Computed values

CsMnBr3 (P63/mmc) / SevenNet-l3i5 (machine-learned potential) (remark: not the ground state) / volume: 35.0 Å³ per atom; vs observed: volume 32.76 Å³/atom (diffraction)
GeBiGaTe₄ (C2/m) / r2SCAN+rVV10 / volume: 29.9 Å³ per atom
In5SbTe9 (P31m) / rev-vdW-DF2 / volume: 31.8 Å³ per atom
Co₅Al (P6̄2m) / EAM (force field) / volume: 11.8 Å³ per atom
CrPt (P4/mmm) / PET-OMat-S (machine-learned potential) / volume: 13.5 Å³ per atom
Ti2V2CN3 (R-3m) / r2SCAN meta-GGA / volume: 9.2 Å³ per atom
CsRbMn₂Br₆ (P6̄m2) / HISS (remark: not the ground state) / volume: 33.2 Å³ per atom
ordered PbSi₁.₅Ge₂.₅ (Imm2) / r2SCAN meta-GGA / volume: 24.9 Å³ per atom